Computed values

Li5Si4Sr3(21-30) (space group P-6) by r²SCAN+rVV10 (remark: perhaps lowered by a distortion) → surface energy 0.34 J/m2
hexagonal La2O3(01-11) by r2SCAN → surface energy 0.76 J/m2
V2Mn5Co2Ga3 (space group Immm), (101) surface by r2SCAN → work function 3.78 eV
C4MgSi4 (space group R-3m) by HSEsol → calculated least direct gap 4.19 eV, density 3.19 g/cm³, energy above competing phases 58 meV/atom
F24Ge4Hg9Y2 (space group P-3) by r²SCAN+D4 → volume 16.5 Å³/atom
F6Fe2Mg (space group Pnnm) by r²SCAN+U → shear modulus 21 GPa, Young's modulus 51 GPa
ZnAl2Te4 (space group P-42c), (110) surface by r2SCAN (remark: may be polar) → surface energy 0.45 J/m2
AlO4V (space group P-1) by DD-RSH-CAM → calculated band gap 6.61 eV
O2Ti-II by HSE06+D3 → calculated band gap 4.30 eV [measured: O2Ti (Pbcn): band gap 3.18 eV (powder, nanostructure, valence-loss EELS and UV-VIS diffuse reflectance)]
I2SnSr3 (space group C2/c) by r²SCAN+rVV10 → volume 39.5 Å³/atom
Zn4Sb2Te3 (space group P-4m2) by r²SCAN+rVV10 → magnetic moment 0.00 μB/atom
LaBiMgSiO6 (space group P21) by HSE06 → formation energy -2.59 eV/atom
B16Cs2F24N16Si3Sn5 (space group P1) by HSE06, of the electrons alone, at long wavelengths → birefringence 0.221, refractive index 1.547
Mg2S8SbSc3 (space group R-3m) by HSE06 → volume 22.3 Å³/atom
La4O4(SeO3)Se (space group P-1) by HSE06 → calculated band gap 3.80 eV
hexagonal Be3N2 by HSE06 → calculated least direct gap 6.17 eV [measured: Be3N2 (Ia-3): band gap 3.8 eV (film, ellipsometry)]